Calculated properties

crystal	symmetry	case	observed	functional	remark	result
RuWGe2	No. 225	neutral W-on-Ru antisite, supercell size: 32 atoms, reference: pure elements	-	r2SCAN	-	formation energy 0.27 eV
chalcopyrite AGS	No. 122	Zr atom occupying a Ga lattice site, 10% Zr substitution	undoped AgGaS2 (I-42d): band gap = 2.73 eV	PBEsol	-	theoretical widest gap in the density of states around EF 1.044 eV; theoretical energy separation between the highest filled and lowest empty states 0.000 eV
Ga4Pt3RhCa2	No. 115	neutral interstitial C atom, supercell size: 30 atoms, reference: pure elements	-	r2SCAN	-	formation energy 3.01 eV
PdBaSbO6	No. 149	neutral interstitial H atom, 27 atoms/cell	-	PBEsol	-	density of states N(E) averaged over approximately EF ± 0.4 eV 0.563 states/eV per atom
ordered Cd0.875Zn0.125Se0.125Te0.875	No. 8	Sb atom occupying a Te lattice site (site 3 of 7), 1-in-21 replacement	-	PBEsol	doubtful: the moment doesn't fit the electron count, so bands are partly filled on this k-mesh	total spin magnetic moment of the cell 0.545 μB; highest spin magnetic moment among all atomic sites 0.091 μB
NbPdGe	P-62m	neutral Ge-on-Pd antisite, 27-atom cell, from the pure elements	-	optB88-vdW	doubtful: it includes the strain energy of another functional's geometry	formation energy 1.56 eV
Al3Co (0001)	No. 194	thickness t = 7.5 Å	-	PBEsol	-	density of states N(E) averaged over approximately EF ± 0.2 eV 0.620 states/eV per atom
ilmenite cadmium metastannate	No. 148	Rh atom occupying a Sn lattice site, 1-in-8 replacement	undoped CdSnO3 (ilmenite, R-3): band gap = 3.07 eV	HSE06	doubtful	theoretical widest gap in the density of states around EF 1.794 eV
In3Ho (111)	No. 221	thickness t = 5.3 Å	-	r2SCAN	doubtful: the average over energy may be far from the value at the Fermi level itself, and can even change the other way	density of states N(E) averaged over approximately EF ± 0.2 eV 1.145 states/eV per atom
AlWO4	No. 12	-	a = 9.069, b = 5.705, c = 4.541 Å (X-ray diffraction, on the paper's own axes)	r2SCAN	-	unit cell dimension a 9.110 Å; unit-cell edge length b 5.723 Å; cell parameter along the c axis 4.559 Å
A15 CoV3	-	Mn atom occupying a vanadium lattice site, 1-in-24 replacement	-	PBEsol	-	substitution energy 0.15 eV
KSO4	No. 2	neutral O-site vacancy (site 1 of 4), 24 atoms/cell	-	r²SCAN+D3(BJ)	-	theoretical widest gap in the density of states around EF 4.277 eV; theoretical energy separation between the highest filled and lowest empty states 4.277 eV
Pb2SnPd9	No. 164	-	-	MACE-MPA-0 (machine-learned potential)	-	ΔHf -0.37 eV/atom
ordered Mg0.75Zn0.25La	No. 123	neutral Zn-on-La antisite (14-fold site), supercell size: 32 atoms, reference: pure elements	-	HSE06	doubtful: it includes the strain energy of another functional's geometry	formation energy 0.94 eV
HfMg2O4 (100)	No. 12	thickness t = 15.8 Å	-	r2SCAN	-	surface formation energy 0.82 J m⁻²
Ir3TiO8	No. 148	N atom occupying an O lattice site (next to 3 Ir), 1-in-16 replacement	-	optB88-vdW	-	density of states N(E) averaged over approximately EF ± 0.4 eV 0.416 states/eV per atom
PdPt4Fe	-	(101) surface slab, ≈11 Å thick, Pt → Co substitution at the outermost Pt sites	-	PBEsol	-	work function Φ 4.69 eV
ordered In0.5Al0.5As0.25Sb0.75 (11-20)	No. 156	thickness t = 4.4 Å	-	HSE06	-	E_vac − E_VBM 5.65 eV
Ag2SiTe3	Cmc21	-	-	HSE12s	-	theoretical electronic band gap 1.37 eV
VHfS2Se2	No. 8	two-dimensional crystal, 2-layer slab	-	r²SCAN+D3(BJ)-ATM	-	magnetic moment per atom 0.18 Bohr magnetons per atom
IrV6Ge	No. 200	Al atom occupying a Ge lattice site, 1-in-4 replacement	-	BEEF-vdW	-	density of states N(E) averaged over approximately EF ± 0.4 eV 1.073 states/eV per atom
Mo2FeKO8 (10-10)	No. 164	thickness t = 9.8 Å	-	HSE12	-	E_vac − E_VBM 6.74 eV
Ga2HgS2Se2	No. 5	As atom occupying a Se lattice site, 10% As substitution	-	DSH	-	theoretical widest gap in the density of states around EF 1.808 eV; theoretical energy separation between the highest filled and lowest empty states 1.808 eV; total spin magnetic moment of the cell 1 μB; highest spin magnetic moment among all atomic sites 0.400 μB
SnPb4Se5	No. 12	-	-	PBEsol	-	B0 54 GPa